At the PBEsol+DMFT level, MnTe (P6$_{3}$/mmc) (remark: not the ground state) shows a calculated bandgap of 0.00 eV. When it is measured, the band gap is 1.3 eV (roughly, an indirect gap, at liquid-helium temperature, on a bulk sample).